[r²SCAN] sodium metaniobate in P4mm: volume = 12.5 Å³/atom; vs expt.: NaNbO3 (Pbcm): volume 11.89 Å³/atom (diffraction)
[HSE06] niobium hemicarbide in P-3m1, -1.2% axial strain in the [0001] direction (remark: without LO-TO splitting): top optical phonon = 644 cm-1
[HSE06] Al2BGaP4 in Pmm2, under 1.5 GPa: volume = 17.7 Å³/atom
[PBEsol] AgIn3La2 in P3m1: volume = 26.6 Å³/atom